DFT results

HSEsol predicts that HfZrSe2Te2 in P-3m1 (+1% biaxial strain in the (0001) plane) has a theoretical minimum vertical band gap of 0.949 eV.
HSE12 gives K2LiYb3S6 in C2/m, #12 (remark: doubtful: a missing or small moment may come from starting with too little spin, or none) a theoretical energy gap of 0.00 eV.
OFR2 gives epsilon-Ag3Sn (+3% shear strain between [010] and [001]) a theoretical energy gap of 0.00 eV. Measurements on unstrained Ag3Sn (Pmmn) find a band gap of 0 eV (a metal, no gap).
r²SCAN predicts that ZrTi7N4 in Amm2 has a DOS within ~0.4 eV of EF of 0.472 states/eV per atom.
r²SCAN+D3(BJ) predicts that C10H10F6IN2P in C2/m, #12 (-1.5% biaxial strain in the (100) plane) has a mean atomic volume of 11.5 Å3/atom. As measured, unstrained C10H10F6IN2P (C2/m) has a volume of 12.15 Å³/atom (100 K, diffraction).
PET-OMat-S (machine-learned potential) gives Cu2SnS2Te in Imm2, #44 a lowest zone-centre optic mode frequency (negative when imaginary) of 53.28 1/cm.
MS-B86bl predicts that TaRuNi4 in F-43m, #216 has a mean atomic volume of 11.9 Å3/atom.
r²SCAN predicts that Pb2Cd2HgSe5 in Cm, #8 has a mean atomic volume of 32.4 Å3/atom.
rMGGAC predicts that RbIBr2 in R-3m, #166 has a theoretical minimum vertical band gap of 3.083 eV.
vdW-DF predicts that CaZrNb2O8 in I-4m2 has a theoretical minimum vertical band gap of 3.219 eV.
r²SCAN predicts that HfNbCoSi2 in C2/m, #12 has a DOS within ~0.2 eV of EF of 0.536 states/eV per atom.
M11 gives Tl2HfBr5I in I4mm, #107 a theoretical energy gap of 8.50 eV.
GGA-PBEsol predicts that HfWSiGe in P21/m, #11 (on the lattice of HfTiSiGe) has a DOS within ~0.2 eV of EF of 0.533 states/eV per atom.
r²SCAN predicts that La3TiSb5 in P63/mcm, #193 (-3% uniaxial strain along [11-20], other dimensions held) (remark: doubtful) has a DOS within ~0.4 eV of EF of 0.374 states/eV per atom.
WC+SOC gives CaCu2As2 in P4/nmm, #129 a DOS within ~0.2 eV of EF of 0.290 states/eV per atom.
GGA-PBEsol gives BaFeSeO6 in P312, #149 a net magnetic moment μ of 0.22 Bohr magnetons per atom.
r²SCAN predicts that InCuO in P21/m has an a of 6.227 angstrom, a b lattice parameter of 5.665 angstrom, a unit-cell edge length c of 6.386 angstrom, a density of 6.284 g/cm³, a mean nearest-neighbor separation of 2.001 angstrom and a ∠(a, c) of the conventional cell of 114.2 deg.
RPA@r²SCAN gives Zr2O in P-3m1 a formation energy from the elements of -1.89 eV atom⁻¹.
rev-vdW-DF2 gives AsAt3 in R-3, #148 a theoretical energy gap of 1.43 eV.
r²SCAN+D3(BJ) predicts that ordered Zr0.5Ti0.5Se3 in P-1, #2 (on the lattice of ZrTiTe6) has a mean nearest-neighbor separation of 2.491 angstrom and an average of the 4 shortest interatomic distances from the Se site of 2.846 angstrom.
rVV10 predicts that chrysene (C18H12) has a formation energy from the elements of -0.10 eV atom⁻¹. In experiments on C18H12 (C2/c), the formation enthalpy is 145 kJ/mol, or 0.0502 eV/atom (298.15 K, combustion calorimetry).
PET-OMAD-S (machine-learned potential) predicts that ordered Ge1.5Si1.5N4 in P-6, #174 has a VRH shear modulus G of 88.88 GPa, a VRH-averaged elastic modulus E of 232.8 GPa, an elastic constant C11 of 332.2 GPa, an elastic constant C12 of 161.4 GPa, an elastic constant C13 of 101.9 GPa and an elastic constant C33 of 442.0 GPa.
PET-MAD-S 1.6 (machine-learned potential) predicts that Pd4Ag2ZnCd in P4/mmm, #123 (remark: without LO-TO splitting) has a highest-frequency Γ mode without LO–TO splitting of 206 1/cm.
PET-OMat-S (machine-learned potential) predicts that Sc3Ni2Zn in P4/mmm, #123 has a VRH shear modulus G of 40.31 GPa, a VRH-averaged elastic modulus E of 105.4 GPa, an elastic constant C11 of 137.9 GPa, an elastic constant C12 of 70.74 GPa, an elastic constant C13 of 71.78 GPa and an elastic constant C33 of 120.2 GPa.
AM05 gives Ti4FeC2N3 in R3m, #160 a formation energy from the elements of -1.10 eV atom⁻¹.
BEEF-vdW predicts that Ni7Co in R-3m, #166 has a net magnetic moment μ of 0.72 Bohr magnetons per atom.
HSE06+D3(BJ) predicts that C18H10Cl2Sb2O4 in P21/c has a DOS within ~0.4 eV of EF of 0.048 states/eV per atom.
HSE12 gives CoAg7 in Fm-3m (remark: not the ground state) a DOS within ~0.2 eV of EF of 0.252 states/eV per atom, a spin polarization P close to the Fermi level of 0.78 % and a max. atomic spin moment ms of 2.089 μ_B.
r²SCAN+rVV10 predicts that CS2 in Pa-3 has a density of 2.853 g/cm³, a mean nearest-neighbor separation of 2.142 angstrom, an a of 5.618 angstrom and a shortest C nearest-neighbor distance of 2.373 angstrom. When CS2 (phase not stated) is measured, the density is 1.5539 g/cm³ (157.5 K).
r²SCAN gives ScGaAl2O6 in P-3m1, #164 (on the lattice of ScInAl2O6) an average electron effective mass of 0.44 mₑ.
PET-OMat-S (machine-learned potential) gives Fe5CoPd6 in Immm a B0 of 145 GPa.
HSE predicts that In4AlP4As in R3m, #160 (-2% biaxial strain in the (11-20) plane) has a relative change in the (11-20) interplanar spacing of 1.445 %.